intermetallic Y₆Zn₅Sn (Immm, no. 71), Sc(Y) (next to 1 Sn, 6 Y and 7 Zn), 8.33% Sc substitution
functional: r²SCAN
lattice constant a: 5.061 Å
lattice constant b: 7.165 Å
lattice constant c: 15.21 Å
mean distance from the doped site to its 14 nearest neighbours: 3.238 Å
change in volume per atom: -1.486 %

NbPd14Ag (P4/mmm), Pt substituting for Pd (site 1 of 5), 1 in 28
functional: r²SCAN
lattice constant a: 5.607 Å
lattice constant c: 7.721 Å
mean distance from the doped site to its 12 nearest neighbours: 2.769 Å
change in volume per atom: 0.057 %

intermetallic Fe₄Pt₅Ni (P4/mmm, no. 123), Zn(Fe) (site 2 of 2), 25% Zn substitution
functional: PBEsol
lattice constant a: 2.717 Å
lattice constant c: 18.17 Å
mean distance from the doped site to its 12 nearest neighbours: 2.686 Å
change in volume per atom: 0.892 %

Zr₂SnS₂Se₄ (Cm, no. 8)
functional: r2SCAN+D3(BJ)
lattice constant a: 6.495 Å
lattice constant b: 3.756 Å
lattice constant c: 18.22 Å
density: 5.089 g/cm³
mean distance to the nearest neighbour: 2.640 Å
mean distance from Zr to its 6 nearest neighbours: 2.657 Å

L12 TiPt3 (Pm-3m)
functional: r²SCAN
lattice constant a: 3.924 Å
density: 17.39 g/cm³
mean distance to the nearest neighbour: 2.775 Å
mean distance from Ti to its 12 nearest neighbours: 2.775 Å
measured: a = 3.898 Å (L1_2, 298 K)

lithium indium fluoride LiInF₃ (P1̄, no. 2)
functional: PBEsol
lattice constant a: 4.993 Å
lattice constant b: 5.385 Å
lattice constant c: 6.593 Å
density: 3.778 g/cm³
mean distance to the nearest neighbour: 1.959 Å
shortest distance between two atoms: 1.860 Å

intermetallic VCo₂Ga₃ (P4/mmm, no. 123), Si(Ga) (13-fold site), site fraction 1/12
functional: r²SCAN
lattice constant a: 2.811 Å
lattice constant c: 9.321 Å
mean distance from the doped site to its 13 nearest neighbours: 2.622 Å
change in volume per atom: -0.008 %

MgGeP2 (I-42d), Be substituting for Ge, 1 in 8
functional: r²SCAN
lattice constant a: 5.727 Å
mean distance from the doped site to its 4 nearest neighbours: 2.185 Å
change in volume per atom: -1.427 %

Mg2RuH4 (Cmcm), Ir substituting for Ru, 1 in 8
functional: r²SCAN
lattice constant a: 6.952 Å
lattice constant b: 8.389 Å
lattice constant c: 4.796 Å
mean distance from the doped site to its 4 nearest neighbours: 1.655 Å
change in volume per atom: 0.160 %

stannite CZGS (I4̄2m, no. 121), Fe(Ge), site fraction 1/4
functional: r²SCAN
lattice constant a: 5.273 Å
lattice constant c: 10.64 Å
mean distance from the doped site to its 4 nearest neighbours: 2.262 Å
change in volume per atom: -0.167 %

Mo₂GaC MAX phase (P6₃/mmc, no. 194), Cd(Ga), site fraction 1/8
functional: r²SCAN
lattice constant a: 3.054 Å
lattice constant c: 13.24 Å
mean distance from the doped site to its 12 nearest neighbours: 2.960 Å
change in volume per atom: 0.989 %

Fr₄TeO₅ (I4, no. 79), vanadium at the Te position, site fraction 1/4
functional: HSE06
lattice constant a: 8.992 Å
lattice constant c: 6.391 Å
mean distance from the doped site to its 5 nearest neighbours: 1.799 Å
change in volume per atom: -0.356 %

aluminum selenide Al₃Se₄ (C2/m, no. 12)
functional: rev-vdW-DF2
lattice constant a: 6.472 Å
lattice constant b: 3.725 Å
lattice constant c: 12.56 Å
density: 4.419 g/cm³
mean distance to the nearest neighbour: 2.534 Å
mean distance from Se to its 3 nearest neighbours: 2.546 Å

ordered Cd₀.₅Hg₀.₅Te (I4̄2d, no. 122)
functional: r²SCAN
lattice constant a: 6.596 Å
lattice constant c: 13.03 Å

intermetallic TiW₂ (I4/mmm, no. 139)
functional: r²SCAN
lattice constant a: 3.164 Å
lattice constant c: 9.549 Å

yttrium manganese arsenide Y₆MnAs₂ (P6̄2m, no. 189)
functional: r²SCAN
lattice constant a: 7.889 Å
lattice constant c: 4.312 Å
density: 5.275 g/cm³
mean distance to the nearest neighbour: 3.038 Å
shortest distance between two atoms: 2.918 Å

scandium gallium silicide Sc₅Ga₂Si (Fmmm, no. 69), Mg(Sc) (11-fold site), site fraction 1/20
functional: r²SCAN
lattice constant a: 10.13 Å
lattice constant b: 10.19 Å
lattice constant c: 12.54 Å
mean distance from the doped site to its 11 nearest neighbours: 3.109 Å
change in volume per atom: -0.192 %

MgZnSiO₄ (Pmc2₁, no. 26), Li(Mg), site fraction 1/4
functional: r²SCAN
lattice constant a: 2.767 Å
lattice constant b: 4.947 Å
lattice constant c: 9.246 Å
mean distance from the doped site to its 6 nearest neighbours: 2.204 Å
change in volume per atom: 0.334 %

zirconium titanium hydride ZrTi₂H₄ (Fd3̄m, no. 227)
functional: r²SCAN
lattice constant a: 8.125 Å

niobium silicide Nb₁₀Si₇ (P3̄1m, no. 162)
functional: r²SCAN
lattice constant a: 7.682 Å
lattice constant c: 5.315 Å

NiAs-type magnesium selenide (P6₃/mmc, no. 194)
functional: HSE06
lattice constant a: 3.843 Å
lattice constant c: 6.407 Å
density: 4.186 g/cm³
mean distance to the nearest neighbour: 2.736 Å
shortest distance between two atoms: 2.736 Å
measured: MgSe (rock salt, Fm-3m): density 4.21 g/cm³

Cd₄Zn₃SeTe₆ (R3m, no. 160)
functional: r²SCAN
lattice constant a: 4.453 Å
lattice constant c: 76.78 Å

intermetallic NiCu (I4₁/amd, no. 141)
functional: PBEsol
lattice constant a: 3.520 Å
lattice constant c: 6.955 Å
density: 9.419 g/cm³
mean distance to the nearest neighbour: 2.474 Å
shortest distance between two atoms: 2.474 Å

intermetallic TaNbMoCr (F4̄3m, no. 216), vanadium at the Mo position, site fraction 1/8
functional: r²SCAN
lattice constant a: 6.303 Å
mean distance from the doped site to its 8 nearest neighbours: 2.723 Å
change in volume per atom: -0.451 %

Pt2NiZn (P4/mmm), Co substituting for Ni, 1 in 8
functional: r²SCAN
lattice constant a: 3.932 Å
lattice constant c: 3.537 Å
mean distance from the doped site to its 12 nearest neighbours: 2.703 Å
change in volume per atom: 1.131 %

scandium cobalt silicide Sc₂Co₃Si (P6₃/mmc, no. 194)
functional: PBEsol
lattice constant a: 4.951 Å
lattice constant c: 7.391 Å
density: 6.241 g/cm³
mean distance to the nearest neighbour: 2.471 Å
shortest distance between two atoms: 2.359 Å
measured: a = 4.945, c = 7.91 Å (diffraction)

nickel aluminum oxide (Fd3̄m, no. 227), As(Al), 6.25% As substitution
functional: r²SCAN
lattice constant a: 8.128 Å
mean distance from the doped site to its 6 nearest neighbours: 2.132 Å
change in volume per atom: 2.253 %

BC8 elemental silicon, Bi(Si), 1.56% Bi substitution
functional: r²SCAN
lattice constant a: 6.673 Å
mean distance from the doped site to its 4 nearest neighbours: 2.682 Å
change in volume per atom: 1.068 %

CuCNS (Cmc2₁, no. 36)
functional: HSE06
lattice constant a: 3.882 Å
lattice constant b: 6.733 Å
lattice constant c: 10.94 Å
density: 2.824 g/cm³
mean distance to the nearest neighbour: 1.476 Å
mean distance from S to its nearest neighbour: 1.656 Å
measured: CuCNS (phase not stated): density 2.85 g/cm³ (288 to 298 K)

ordered In₀.₄Ga₀.₆N (Imm2, no. 44)
functional: HSE06
lattice constant a: 3.302 Å
lattice constant b: 16.55 Å
lattice constant c: 4.712 Å

intermetallic Ni₃Au₃InSn₅ (P3m1, no. 156)
functional: r²SCAN
lattice constant a: 4.142 Å
lattice constant c: 15.80 Å

Ge3S2I2 (C2/m)
functional: r2SCAN+rVV10
lattice constant a: 12.55 Å
lattice constant b: 3.974 Å
lattice constant c: 7.888 Å
density: 4.585 g/cm³
mean distance to the nearest neighbour: 2.594 Å
β of the conventional cell: 99.50 °